Calculated properties

- LiUSbO<sub>6</sub> [R3]: DFT (r2SCAN) magnetization M 0.00 Bohr magnetons per atom
- MgI<sub>2</sub> [Pnnm]: hybrid DFT (HSE06) calculated minimum direct band gap 3.58 eV
- LaBO<sub>3</sub> [R-3c]: DFT-PBE mean atomic volume 14.2 Å^3/atom; vs experiment: LaBO3 (Pnma): volume = 12.39 Å³/atom (296 K, diffraction)
- BaPdSb [Pnma], spin-unpolarized: DFT (r2SCAN) K<sub>0</sub> 52 GPa
- KZnFeF6 [Imma]: r2SCAN+U maximum local magnetic moment 4.07 μ_B, spontaneous magnetization 0.00 T, energy of the lowest non-ferromagnetic order relative to the ferromagnetic state -37.5 meV per magnetic atom
- K<sub>2</sub>ZnTe<sub>2</sub> [I4/mmm]: DFT (r2SCAN) ΔE<sub>f</sub> -0.91 eV/atom
- Cs<sub>2</sub>Mn<sub>2</sub>O(AsO<sub>4</sub>)<sub>2</sub> [R-3m]: r2SCAN+U mean atomic volume 17.1 Å^3/atom
- Tl<sub>5</sub>YS<sub>4</sub> [P2/m]: r2SCAN+rVV10 G 14.9 GPa, E 38.7 GPa
- SrFeO2Cl [Cmcm]: r2SCAN+U calculated band-gap energy 2.25 eV
- Mn<sub>3</sub>Co<sub>6</sub>Sn<sub>2</sub>As [P-3m1]: DFT (r2SCAN) magnetization M 1.34 Bohr magnetons per atom
- B<sub>2</sub>O<sub>3</sub>-I: DFT (r2SCAN) mass density 2.53 g/cm^3, decomposition energy (negative if stable) -1925 meV atom⁻¹, cohesive energy 6.72 eV/atom; vs experiment: density = 2.56 g/cm³ (B2O3-I (hexagonal)), cohesive energy = 6.4718 eV per atom (hexagonal, 0 K)
- BiGeSbO6 [P312]: hybrid DFT (HSE06) calculated band-gap energy 3.79 eV
- Cr8O21 [P1]: r2SCAN+U mean atomic volume 15.9 Å^3/atom
- Ba<sub>2</sub>ZrSnO<sub>6</sub> [Fm-3m]: hybrid DFT (HSE06) mean atomic volume 14.3 Å^3/atom
- Al<sub>3</sub>AsO<sub>6</sub> [R3]: hybrid DFT (HSE06) calculated band-gap energy 5.50 eV
- KNaPd [Pnma], start: r²SCAN: GW (G0W0 from r2SCAN) calculated band-gap energy 0.70 eV